Simulation summary

LDA run on hexagonal TaSe₂ in No. 194, -0.75% biaxial strain in the (0001) plane finished: density of states N(E) averaged over approximately EF ± 0.2 eV = 0.834 states/eV per atom
r2SCAN+rVV10 run on ThCo2H2 in P6/mmm finished: density of states N(E) averaged over approximately EF ± 0.2 eV = 0.669 states/eV per atom
PBEsol run on orthorhombic FeNi₇ in No. 65, +2.4% uniaxial strain along [001], other dimensions held finished: density of states N(E) averaged over approximately EF ± 0.2 eV = 1.298 states/eV per atom, DOS spin polarization near EF = -72.92 %, largest single-site spin moment (m_max) = 2.779 Bohr magnetons, strain energy = 6.724 meV atom⁻¹, uniaxial tensile stress (negative in compression) = 8.352 GPa
MS2 run on tetragonal CaAu₂Si₂ in No. 139, on the lattice of LaAu2Si2 finished: density of states N(E) averaged over approximately EF ± 0.2 eV = 0.274 states/eV per atom
rSCAN run on tetragonal RuPt in No. 123, +1.6% biaxial strain in the (001) plane finished: density of states N(E) averaged over approximately EF ± 0.2 eV = 1.358 states/eV per atom, mean Fermi speed = 4.780 10⁵ m/s
RPBE run on tetragonal ordered Co₃Ge₀.₅Si₀.₅ in No. 123 finished: density of states N(E) averaged over approximately EF ± 0.2 eV = 1.474 states/eV per atom, DOS spin polarization near EF = -74.99 %, largest single-site spin moment (m_max) = 1.109 Bohr magnetons
PBE run on tetragonal VTiTaC₃ in No. 107, +1.6% biaxial strain in the (001) plane, other dimensions held finished: density of states N(E) averaged over approximately EF ± 0.2 eV = 0.452 states/eV per atom, strain energy = 11.74 meV atom⁻¹, mean in-plane stress (negative in compression) = 10.85 GPa
PBE run on hexagonal BaTaS₃ in No. 194 finished: density of states N(E) averaged over approximately EF ± 0.2 eV = 0.269 states/eV per atom
r²SCAN run on NaTl-type LiIn finished: density of states N(E) averaged over approximately EF ± 0.2 eV = 0.126 states/eV per atom
WC run on CoNi3 in I4/mmm, +1% uniaxial strain along [001] finished: density of states N(E) averaged over approximately EF ± 0.2 eV = 1.274 states/eV per atom, mean Fermi speed = 2.624 10⁵ m/s, DOS spin polarization near EF = -74.72 %, largest single-site spin moment (m_max) = 1.679 Bohr magnetons; vs expt.: unstrained CoNi3 (alloy, Fm-3m): ordered moment = 1.9 μB (for Co, neutron diffuse scattering)
LDA run on trigonal AgAl in No. 156 finished: density of states N(E) averaged over approximately EF ± 0.2 eV = 0.288 states/eV per atom
BLYP run on monoclinic RuIr₂Co in No. 12, +1.6% biaxial strain in the (001) plane finished: density of states N(E) averaged over approximately EF ± 0.2 eV = 1.202 states/eV per atom, mean Fermi speed = 4.139 10⁵ m/s, DOS spin polarization near EF = -9.73 %, largest single-site spin moment (m_max) = 1.203 Bohr magnetons
PBEsol run on Zr₂CSn MAX phase, +1.5% biaxial strain in the (0001) plane, other dimensions held finished: density of states N(E) averaged over approximately EF ± 0.2 eV = 0.394 states/eV per atom, strain energy = 7.222 meV atom⁻¹, mean in-plane stress (negative in compression) = 4.476 GPa
PW91 run on δ-AuSn, -2% uniaxial strain along [1-100] finished: density of states N(E) averaged over approximately EF ± 0.2 eV = 0.341 states/eV per atom, mean Fermi speed = 11.12 10⁵ m/s
PBE run on rhombohedral CdGeN₂ in No. 160, +1% biaxial strain in the (0001) plane finished: density of states N(E) averaged over approximately EF ± 0.2 eV = 0.138 states/eV per atom, strain energy = 1.594 meV atom⁻¹, mean in-plane stress (negative in compression) = 1.883 GPa
PBE run on monoclinic ordered Co₂Hf₀.₅Zr₀.₅Si₂ in No. 12 finished: density of states N(E) averaged over approximately EF ± 0.2 eV = 0.527 states/eV per atom
PBE run on hexagonal CrTaSe₄ in No. 187 (remark: doubtful: a missing or small moment may come from starting with too little spin, or none) finished: density of states N(E) averaged over approximately EF ± 0.2 eV = 0.462 states/eV per atom
PBEsol run on Hf5CP4 in R-3m finished: density of states N(E) averaged over approximately EF ± 0.2 eV = 0.346 states/eV per atom
PBEsol run on TiS₂, two-dimensional structure, on the lattice of VS2 (remark: doubtful) finished: density of states N(E) averaged over approximately EF ± 0.2 eV = 0.309 states/eV per atom
PW91 run on Ta2NbSi6 in C222 finished: density of states N(E) averaged over approximately EF ± 0.2 eV = 0.358 states/eV per atom
PBEsol run on TaMoSeTe₃, two-dimensional structure, +1% uniaxial strain in its plane, at right angles to a shortest lattice vector finished: density of states N(E) averaged over approximately EF ± 0.2 eV = 0.810 states/eV per atom, strain energy = 0.758 meV atom⁻¹, 2D uniaxial stress σ (positive in tension) = 0.737 N/m
WC run on monoclinic TaW₇ in No. 10, -2.25% uniaxial strain along [001] finished: density of states N(E) averaged over approximately EF ± 0.2 eV = 0.404 states/eV per atom
revPBE+D3(BJ) run on trigonal InB₃N₄ in No. 156 finished: density of states N(E) averaged over approximately EF ± 0.2 eV = 0.196 states/eV per atom
rev-vdW-DF2 run on hexagonal BaSiN₂ in No. 187, on the lattice of PbSiN2 finished: density of states N(E) averaged over approximately EF ± 0.2 eV = 0.618 states/eV per atom, mean Fermi speed = 4.256 10⁵ m/s